DFT results

Formula & Space group & Case & Functional & Remark & Result & lab value \\
\hline
RuB & P6_3/mmc & (10-10) surface, film thickness 4.9 Å & HSE12s & - & calculated band gap 0.0 eV & - \\
Rb2CuVS4 & Fddd & (010) surface, film thickness 9.9 Å & HSE12s & - & conduction band minimum below the vacuum level 3.5 eV & - \\
NiZrP2 & P4/nmm & (100) surface, 5.4 Å film & PET-OMat-S (machine-learned potential) & - & specific surface energy 1.5 J m-2 & - \\
Sc2Ga3AlN6 & Cmmm & - & DFT-PBEsol & - & transverse acoustic velocity v_T in polycrystalline form 5.029 km/s; θ_D from the mean sound velocity 770.6 K & - \\
TiS2I2 & - & Sb-for-S substitution (site 1 of 2) in a sheet, 1-in-12 replacement & DFT-PBEsol & doubtful & conduction band minimum below the vacuum level 4.9 eV & - \\
RbFeO6I & P312 & - & r2SCAN+rVV10 & - & magnetization M 0.2 μB/atom & - \\
Sb4O5Br2 & P2_1/c & Pb-for-Sb substitution (4-fold site), x_Pb = 12.5% & DFT-PBEsol & - & calculated largest energy gap near the Fermi level 2.298 eV; calculated E_gap (HOMO-LUMO) 0.000 eV & undoped Sb4O5Br2 (P21/c): band gap 3.4 eV (powder, UV-vis absorption edge) \\
Ir4Ni & I4/m & (100) surface, film thickness 11.9 Å & DFT-r2SCAN & - & work function 5.0 eV & - \\